At the PET-OMat-S (machine-learned potential) level, MgMnSSe [Pmm2] (remark: not the ground state; without LO-TO splitting) shows a highest Γ-point phonon frequency of 311 1/cm.
At the GGA-PBE level, CrFe2Ni [P4mm] shows a mean atomic volume of 11.3 Å³ per atom.
According to SCAN, rutile HfO2 [P4_2/mnm] has a mean atomic volume of 12.3 Å³ per atom. When HfO2 (P21/c) is measured, the volume is 11.53 Å³/atom (diffraction).
According to MACE-MPA-0 (machine-learned potential), Ni2Pt2GeSi3 [Pm] (uniaxial strain ∥ [010]: -0.8%) has a mean atomic volume of 14.2 Å³ per atom.
According to rev-vdW-DF2, ZnSnO2 [P4mm] (at a pressure of 6 GPa) has a mean atomic volume of 14.5 Å³ per atom.
According to r2SCAN+rVV10, SbB5P6 [Amm2] has a DOS near E_F (about ±0.4 eV) of 0.281 states/eV per atom.
At the HSE06 hybrid DFT level, NdOCl [Cmme] shows a largest atomic spin magnetic moment of 2.831 μ_B.
According to r2SCAN meta-GGA, Cs6CuAgO2 [P-6m2] (-1% (0001) biaxial strain) has an average electron effective mass of 0.63 m₀.